Within HSE06 hybrid DFT, the (11-20) surface of LiTaO2 [P63/mmc] (4.3 Å film) is found to have a VBM depth below vacuum of 3.2 eV. Nb substituting for Hf (next to 2 S, 2 Se and 2 Te) in Hf2S2SeTe [Pm] (1 in 8) was studied in rev-vdW-DF2 (remark: doubtful), where its substitution energy E_sub equals 1.7 eV. Neutral nickel on the antimony site (5-fold site) in tetragonal La2NiPd4Sb3 [P-4m2] (30 atoms per supercell, pure elements as reference) was studied in r2SCAN meta-GGA, where its energy of formation equals 2.7 eV. Substitutional gallium on the tin site (4-fold site) in orthorhombic AlCu4La2Sn3 [C222] (1 in every 9 substituted) was studied in r²SCAN+SOC, where its N(E) within ~0.4 eV of EF equals 0.389 states/eV per atom. As measured, O2Ti (phase not stated) has a refractive index of 2.7. ramsdellite-type O2Ti was studied in r2SCAN meta-GGA, where its energy at which optical absorption first reaches 10 per micrometre equals 3.371 eV, its 589 nm refractive index equals 2.613, its optical constant k at λ = 589 nm equals 0.000 and its 193 nm refractive index equals 2.041. Within HSE06 hybrid DFT, orthorhombic Cd5RuZn [Immm] (remark: doubtful: the cell and its end members may not have kept one structure) is found to have a ΔE_mix vs. Fm-3m RuZn6 and Fm-3m RuCd6 of 33.71 meV/atom. Within r2SCAN meta-GGA, a neutral vacancy on the titanium sublattice in orthorhombic MoSi3Ti4 [Cmmm] (periodic cell with 32 atoms) is found to have a N(E) within ~0.4 eV of EF of 0.679 states/eV per atom. Within SevenNet-l3i5 (machine-learned potential), the (110) surface of Sc2NO [C2/c] (9.5 Å film) is found to have a surface energy σ of 1.2 J/m². Zinc on a lattice site in hcp Ni (1 in every 36 substituted) was studied in GGA-PBEsol (remark: doubtful), where its total spin moment ms of the cell equals 21.5 μB. Within r2SCAN meta-GGA, a neutral vacancy on the silver sublattice (site 3 of 4) in triclinic Ag4Al3 [P1] (Al-rich limit, 28-atom supercell) is found to have an energy of formation of 0.6 eV. the tetragonal CrGa3Ti4 (1 0 0) surface [I4/mmm] (4.3-Å-thick slab) was studied in r2SCAN meta-GGA, where its surface energy σ equals 1.8 J/m². Within rVV10, Pd substituting for Se (site 1 of 2) in γ-InSe [R3m] (12.5% Pd) is found to have a calculated gap between the highest occupied and lowest unoccupied levels of 0.000 eV. Within HSE06 hybrid DFT, a neutral vacancy on the aluminum sublattice in monoclinic Al2AuCu3 [C2/c] (periodic cell with 48 atoms) is found to have a N(E) within ~0.4 eV of EF of 0.195 states/eV per atom. In experiments on undoped GaO4Ta (P2/c), the band gap is 4.61 eV (powder, diffuse reflectance). Substitutional lutetium on the tantalum site in wolframite-type GaO4Ta (1 in every 8 substituted) was studied in r²SCAN+rVV10, where its calculated largest spacing between adjacent energy levels near the Fermi level equals 3.243 eV and its calculated gap between the highest occupied and lowest unoccupied levels equals 0.554 eV. Within GGA-PBEsol, the (010) surface of MgHg2Te3 [Imm2] (20.6 Å film) is found to have a calculated energy band gap of 0.7 eV. Within MS1, orthorhombic LaPPd2Sb [Cmme] is found to have a N(E) within ~0.4 eV of EF of 0.358 states/eV per atom.